hafnium titanate (001) (P2/c), 10.2 Å thick film by PBEsol0 -> ionization potential (IP) 8.29 eV
GaInN$_2$ (11-20) (R3m), 10.1 Å thick film by PBEsol -> electron affinity 4.66 eV
PbGeSSe (Pmn2$_1$) by PBE -> computed minimum direct band gap 0.677 eV
SnSiGe$_2$ (P31m) by GFN1-xTB (tight binding) -> formation energy referenced to the P3m1 phases of SnGe$_3$ and SnSi$_3$ -41.95 meV atom⁻¹
V$_2$CO (11-20) (R-3m), 5.8 Å thick film by LDA -> average nearest-neighbor distance 1.940 Å, film thickness t from the outermost nuclear positions 4.580 Å, shortest nearest-neighbor distance 1.905 Å
AgCa$_2$Si (010) (Amm2), 5.9 Å thick film by LDA -> work function Φ 3.08 eV
W$_2$NbHfC$_3$ (R3m), neutral C$_{\mathrm{i}}$ center, 28-atom simulation cell, with respect to the elemental phases by r²SCAN+SOC (remark: doubtful: it includes the strain energy of another functional's geometry) -> ΔE$_f$ -0.22 eV
WBa$_2$TeO$_8$ (I-4) by HSE06@PBE -> computed bandgap 4.85 eV
Ni$_8$Pt$_2$PdMnFe$_4$ (Fmm2) by PBEsol -> D$_{calc}$ 11.01 g/cc, average nearest-neighbor distance 2.487 Å, cell parameter a 7.214 Å, b-axis lattice constant 7.227 Å, c 14.41 Å, average distance from Pd to its 12 nearest neighbors 2.586 Å
Zn$_3$Cd$_2$MgO$_6$ (Cm) by r²SCAN+D3(BJ)-ATM -> hole effective mass (harmonic mean over directions) 0.679 m₀, formation energy referenced to the R3m phases of MgZnO$_2$ and CdZnO$_2$ -3.157 meV atom⁻¹
Ni$_2$PtCoSi$_4$ (001) (P2$_1$/m), 7.7 Å thick film by PBEsol -> work function Φ 5.15 eV
diamond cubic elemental silicon (001), 5.4 Å slab, dangling bonds saturated with H by PBEsol -> computed bandgap 1.91 eV [expt.: bulk Si (Fd-3m): band gap 1.11 eV (300 K)]
Cs3K3ZnSe4 (P63mc) by PBE -> formation energy referenced to the P63mc phases of K$_6$ZnSe$_4$ and Cs$_6$ZnSe$_4$ 17.86 meV atom⁻¹
Zr$_2$HfN$_3$ (P-3m1), C$_{\mathrm{N}}$ center (site 4 of 4), sublattice concentration 1/18 by r²SCAN -> DOS near E$_F$ (about ±0.4 eV) 0.249 states/eV per atom
AlZnPt$_6$ (P4/mmm) by PBEsol -> cell volume per atom 14.5 A^3/atom
molybdenum(IV) selenide, Fe$_{\mathrm{Mo}}$ center in a sheet, 25% Fe substitution by PW91 -> total magnetic moment per cell 2 μ_B, max. atomic spin moment m$_s$ 2.023 μ_B
epsilon-GaTe (P-6m2), sheet, 3 layers by r²SCAN+rVV10 -> computed bandgap 0.82 eV [expt.: GaTe (C2/m): band gap 1.67 eV (nanostructure, 4 layers, room-temperature photoluminescence peak)]
Nb$_2$SrBaO$_6$ (P4/mmm), neutral Ba$_{\mathrm{Nb}}$ center, 30-atom simulation cell by PBE -> average outward displacement of the defect's nearest neighbors 0.279 Å, largest displacement of a host atom 0.938 Å
InScN$_2$ (110) (P4/mmm), 9.2 Å thick film by PBE -> electron affinity 3.85 eV
Li$_2$NaRbO$_2$ (100) (Pmn2$_1$), 6.9 Å thick film by PBE -> electron affinity 1.48 eV
zinc-blende cadmium monoxide (110), 7.2 Å thick film by PBEsol -> average nearest-neighbor distance 2.127 Å, film thickness t from the outermost nuclear positions 5.450 Å, shortest nearest-neighbor distance 2.080 Å
NiCoGeSi (Pmn2$_1$) by SevenNet-0 (machine-learned potential) -> cell volume per atom 12.6 A^3/atom
NiAs-type NiBi (10-10), 14.2 Å thick film by PBEsol -> DOS near E$_F$ (about ±0.2 eV) 0.719 states/eV per atom
FeNi3I4Br4, sheet by PBEsol (remark: doubtful) -> work function Φ 4.91 eV